Formula	Symmetry	System	Method	Remark	Result	expt.
AuF₅Li₂	Cmcm	-	PET-MAD-S 1.6 (machine-learned potential)	-	cell volume per atom 14.0 Å^3/atom	-
GeHfO₈Zr₂	Pm	Nb_{Zr} center (site 1 of 2), substituted fraction x = 1/4	r²SCAN	-	total spin magnetic moment of the cell 1 Bohr magnetons; maximum spin magnetic moment on a single atom 0.359 Bohr magnetons	-
WSSe	R3m	sheet, 3 layers	HSE06@PBE	doubtful	CBM depth below vacuum 2.96 eV	-
HfN₃TiZr	P3m1	Bi_{Zr} center, substituted fraction x = 1/4	GGA-PBE	-	substitutional energy 7.42 eV	-
Ga₂SeTe	R3m	2D sheet, 2-layer slab	LDA	-	calculated lowest direct band-gap energy E_dir 0.901 eV	GaTe0.5Se0.5 (alloy, monoclinic, C2/m): band gap = 1.8 eV (nanostructure, photoluminescence)
indium(II) telluride	I4/mcm	-	GGA-PBEsol	-	cell length a 8.323 Å; c lattice constant 7.055 Å; ρ_calc 6.589 g/cm3; average distance from each atom to its closest neighbor 3.000 Å; shortest interatomic distance 2.831 Å	a = 8.444, c = 7.136 Å (B37), density = 6.29 g/cm³ (tetragonal)
CdI2-type hafnium(IV) selenide	-	2D sheet, 3-layer slab	WC	-	CBM depth below vacuum 5.14 eV	-
CNTi₄	I4̄m2	(1 0 0) slab, 4.2 Å thin film	GGA-PBE	-	WF 3.04 eV	-
Co₂Mo₂NiSi₄	P3m1	-	GGA-PBEsol	-	cell length a 3.746 Å; c lattice constant 9.959 Å; ρ_calc 6.596 g/cm3; average distance from each atom to its closest neighbor 2.313 Å; shortest interatomic distance 2.277 Å	-
chalcopyrite copper aluminium disulphide	-	(1 1 0) slab, 3.8 Å thin film	LDA	-	CBM depth below vacuum 3.28 eV	-
rutile magnesium difluoride	-	neutral V_{Mg} center, 24-atom host supercell, Mg-rich regime	PET-OMat-S (machine-learned potential)	-	energy of formation 12.60 eV	-
As₃Br₃Sb₄	C2/m	-	r²SCAN+D3(BJ)-ATM	-	DOS near E_F (about ±0.2 eV) 0.108 states/eV per atom	-
CdSe₅Zn₄	R3m	(112̄0) slab, 6.2 Å thin film	GGA-PBE	-	IP 5.69 eV	-
AsNb₃P₅Ta₃	Cm	-	r²SCANh	-	calculated band gap 0.00 eV	-
In₃PSb₂	Imm2	(0 1 0) slab, 6.7 Å thin film	HSE03	-	IP 5.05 eV	-
Ge5Si9	P1	neutral Ge vacancy (site 1 of 5), 28-atom cell	GGA-PBEsol	doubtful	total spin magnetic moment of the cell 0.443 Bohr magnetons; maximum spin magnetic moment on a single atom 0.065 Bohr magnetons	-